{"formula": "TiWO4", "sg": "I-4m2", "xc": "PET-MAD-S 1.6 (machine-learned potential)", "remark": "without LO-TO splitting", "maximum zone-center phonon frequency (no LO-TO splitting) [cm-1]": 617}
{"formula": "ilmenite-type ZnGeO3", "sg": "R-3", "xc": "GGA-PBE", "calculated minimum direct band gap [eV]": 2.244}
{"formula": "Ga", "sg": "No. 220", "case": "uniaxial strain ε = -1.6% along [111]", "xc": "r²SCAN", "atomic volume [Å^3/atom]": 17.8, "measured": "unstrained Ga (Cmcm): volume 18.68 Å³/atom (257 K, diffraction)"}
{"formula": "Nd2CuO4-type La2PdO4", "xc": "MACE-MPA-0 (machine-learned potential)", "enthalpy of formation [eV/atom]": -2.74}
{"formula": "InSe", "case": "atomically thin sheet, biaxially strained in plane by +1%", "xc": "HSE", "E_vac − E_VBM [eV]": 6.40}
{"formula": "C", "case": "atomically thin sheet, uniaxial strain of +1.2% in the sheet plane, transverse to the shortest primitive vector", "xc": "GGA-PBEsol", "E(ε) − E(0) [meV atom⁻¹]": 3.922, "uniaxial stress (tension positive) [N/m]": 4.030}
{"formula": "wurtzite BN", "xc": "HSE", "calculated energy band gap [eV]": 6.54, "measured": "BN (phase not stated): band gap 6.0 eV"}
{"formula": "ordered BaZr0.5Ti0.5O3", "sg": "No. 123", "case": "uniaxial strain ε = -2% along [110]", "xc": "GGA-PBE", "calculated minimum direct band gap [eV]": 2.325}
{"formula": "SnO", "case": "atomically thin sheet, biaxially strained in plane by +4%", "xc": "GGA-PBEsol", "minimum optical phonon frequency ω_min at the Γ point (imaginary modes negative) [cm-1]": 102.8}
{"formula": "MgZn2O3", "sg": "No. 44", "case": "pressurized to 20 GPa", "xc": "GGA-PBE", "atomic volume [Å^3/atom]": 10.9}
{"formula": "ordered Mg0.5Zn0.5O", "sg": "No. 156", "xc": "GW (G₀W₀@PBE)", "calculated minimum direct band gap [eV]": 3.412, "measured": "Mg0.5Zn0.5O (alloy, P63mc): band gap 4.5 eV (film)"}
{"formula": "rock-salt TiN", "sg": "No. 225", "xc": "DFT-LDA", "DOS within ~0.2 eV of EF [states/eV per atom]": 0.394, "average vF [10⁵ m/s]": 7.426}